compound  symmetry  case  lab value  method  remark  result
TaSn3Se8  P-3m1, No. 164  -  -  r2SCAN+rVV10  doubtful: it includes the strain energy of another functional's geometry  formation energy per atom -0.52 eV/atom
Cr2TaNbC4  P2/m, No. 10  -  -  PBEsol  -  bulk modulus B0 290 GPa
IrSn  R-3m, No. 166  -  -  r²SCAN  -  formation energy per atom 0.10 eV/atom
KMg4PAs2  P4/mmm, No. 123  at a pressure of 3 GPa  -  r²SCAN  -  volume per atom 22.7 Å³/atom
YFO  R-3c, No. 167  -  YFeO3 (Pnma): volume 11.19 Å³/atom (diffraction)  MACE-MPA-0 (machine-learned potential)  -  volume per atom 11.8 Å³/atom
In7Zn5  Pmm2  on the lattice of In7Sn5  -  PBEsol  doubtful  DOS within ~0.4 eV of EF 0.453 states/eV per atom
AgCu2O4  Imma, No. 74  (010) plane strained biaxially by -1%  -  r²SCAN  -  out-of-plane strain normal to (010) 0.582 %
C6H6O7  P212121, No. 19  at a pressure of 1 GPa  -  r2SCAN+rVV10  doubtful  electron band mass 5.06 m_e
Co2AgAl  P4/mmm, No. 123  -  -  PBEsol  without LO-TO splitting  highest optical phonon frequency at Γ 305 1/cm
KVN2  Fd-3m, No. 227  -  -  HSE03  -  computed Eg 1.11 eV
niobium diarsenide  C2/m, No. 12  (100) plane strained biaxially by -1%  unstrained NbAs2 (C2/m): band gap 0 eV (a metal, no gap)  SOGGA  -  computed Eg 0.00 eV
TiCrMn2Rh12  I4/mmm  -  -  PBEsol  -  net magnetization 0.35 Bohr magnetons per atom